Simulation summary

tetragonal CdHgO2 in P4/mmm, no. 123
functional: HSE06+SOC
computed band gap: 0.00 eV

monoclinic CsRb4 in C2/m, no. 12
functional: RPBE
computed band gap: 0.00 eV

tetragonal O3PbTi in P4mm, no. 99, +2.4% (001) biaxial strain
functional: GW (G0W0 from LDA)
computed band gap: 3.09 eV

rhombohedral CdSe2Zn in R3m, no. 160
functional: HSE06@PBE
computed band gap: 1.58 eV
experiment: CdSe2Zn (alloy, F-43m): band gap 2.1 eV (experimental value quoted from Adachi's 2009 compilation)

hexagonal Cu2Mg in P6/mmm, no. 191, using the LaCu2 cell parameters
functional: PBE
computed band gap: 0.00 eV
experiment: unstrained Cu2Mg (Fd-3m): band gap 0 eV (metallic, no gap)

Al2SeTe, two-dimensional (2D) nanosheet, using the Ga2TeSe cell parameters
functional: GLLB-SC
computed band gap: 2.98 eV

InS, two-dimensional (2D) nanosheet, biaxial strain ε_∥ = +6%
functional: r2SCAN
computed band gap: 1.34 eV

monoclinic Al2InN4Sc in P2/m, no. 10, under uniaxial strain of +0.8% in the [001] direction
functional: GW (G0W0 from PBEsol)
computed band gap: 2.98 eV

SiSeBr2 in C2/m
functional: rev-vdW-DF2
computed band gap: 0.00 eV

monoclinic HfO4Zr in Pc, no. 7
functional: HSE06
computed band gap: 5.66 eV

tetragonal Al2HfO6Pb in P4/mmm, no. 123
functional: HSE06@PBE
computed band gap: 3.44 eV

monoclinic AgCu5Sn2 in Pm, no. 6
functional: optB88-vdW
computed band gap: 0.00 eV